First-principles data

1. In₂CS [P3m1, #156]: PET-MAD-S 1.6 (machine-learned potential) lowest zone-centre optic mode frequency (negative when imaginary) 71.56 1/cm
2. Ga6TeSe2S3, sheet: HSE06@PBE (remark: doubtful) CBM depth below vacuum 3.83 eV
3. rhodium iridium oxide RhIr₃O₈ [Cmmm, #65], point defect P_O (site 2 of 3), 1 in 16: PBE (remark: doubtful: it includes the strain energy of another functional's geometry) substitution energy 2.41 eV
4. Zr₄CN₃ [C2/m, #12]: PET-OMat-S (machine-learned potential) compression modulus 232 GPa
5. WSeS [C2/m, #12], nanosheet, 1 layer: PBE+D3(BJ) mean NN distance 2.449 Å, vertical height h between the lowest and highest atoms 3.468 Å, unit-cell parameter a 3.222 Å, b-axis lattice constant 5.566 Å
6. rubidium lanthanum chloride RbLaCl₄ [R3̄m, #166]: PBE formation enthalpy -2.30 eV/atom
7. titanium tin oxide TiSnO₄ [Cmmm, #65]: LDA calculated E_g 1.53 eV
8. LiAlSe2 [I-42d]: PET-OMAD-S (machine-learned potential) atomic volume 22.9 Å³ per atom
9. Hf₂ZrCN [R3m, #160], point defect B_C, 25% B: WC near-Fermi-level density of states (DOS, window half-width ≈ 0.4 eV) 0.529 states/eV per atom
10. strontium copper phosphide SrCuP [P6₃/mmc, #194], point defect v_Cu×, 24-atom cell, from the pure elements: PBE (remark: doubtful: it includes the strain energy of another functional's geometry) E_form 0.59 eV
11. calcium magnesium oxide CaMg₃O₈ [R3̄, #148], point defect Ca_Mg×, 24-atom cell: HSE06@PBE calculated largest gap near E_F 5.519 eV, calculated occupied-unoccupied gap 5.519 eV
12. CsCl-type MnRh (1 1 0), 8.5 Å film: PW91 E_vac − E_F 4.29 eV
13. indium aluminum oxide InAlO₃ [R3m, #160], (112̄0) facet, 6.5 Å film: PBEsol valence band maximum below the vacuum level 6.60 eV
14. Al2Cu [P-3m1]: PBEsol atomic volume 14.4 Å³ per atom; vs experiment: Al2Cu (I4/mcm): volume = 14.96 Å³/atom (diffraction)
15. TiSTe [P3m1], sheet, 3 layers: LDA E_vac − E_F 5.38 eV
16. indium gallium arsenide In₄GaAs₅ [R3m, #160], (112̄0) facet, 8.5 Å film: SevenNet-l3i5 (machine-learned potential) specific surface energy 0.41 J/m²